Computed values

At the revPBE level, a neutral vacant Al site (6-fold site) in Al₃N₆Sc₂Y (Cm) (24-atom cell, μ_i = μ_i(pure element)) (remark: doubtful: it includes the strain energy of another functional's geometry) shows a formation energy of 5.12 eV. At the DFT-r2SCAN level, a (112̄0)-oriented surface of CGe₇ (P3m1) (slab thickness = 9.5 Å) (remark: doubtful: it includes the strain energy of another functional's geometry) shows a surface energy of 0.59 J/m². According to MACE-MPA-0 (machine-learned potential), PdNi2 (P-3m1) has a volume of 12.6 Å³ per atom. Experimentally, AlN (P63mc) has an ionisation energy of 9.5 eV (air-exposed epitaxial film, unchanged after sputter and anneal, synchrotron ARUPS). At the DFT-PBEsol level, a (110)-oriented surface of AlN (Fm3̄m) (slab thickness = 4.3 Å) shows an ionization potential of 4.41 eV. Experiment gives Ga (Cmcm) a volume of 18.63 Å³/atom (220 K, diffraction). According to DFT-PBEsol, Ga (Fm-3m) has a volume of 18.1 Å³ per atom. According to DFT-PBE, Al₃Bi₂GaPSb (Cm) has a calculated band gap of 0.36 eV. According to DFT-PBEsol, ordered Ga₀.₂Al₀.₈As (Cm) has a formation energy of -0.41 eV per atom. Experiment gives Li2AuSn (F-43m) a volume of 16.68 Å³/atom (diffraction). At the DFT-PBEsol level, Li2AuSn (F-43m) shows a volume of 16.7 Å³ per atom. According to DFT-PBE, a Zn-for-Ag substitution in Ag₂BiCa₄Pb (R3̄m) (1 out of 8) has a substitution energy of 0.04 eV. At the DFT-PBE level, a (001)-oriented surface of diamond-cubic Ge (Fd3̄m) (14.4 Å thick hydrogen-passivated film) shows a calculated smallest direct gap of 0.544 eV. At the HSEsol level, AsGa₂In₂P₃ (Amm2) shows a calculated band gap of 1.35 eV. According to PET-OMAD-S (machine-learned potential), Sr3Zn6Sb2As4 (C2/m) has a transverse speed of sound in a polycrystal of 2.184 km/s and an elastic Debye temperature of 253.9 K.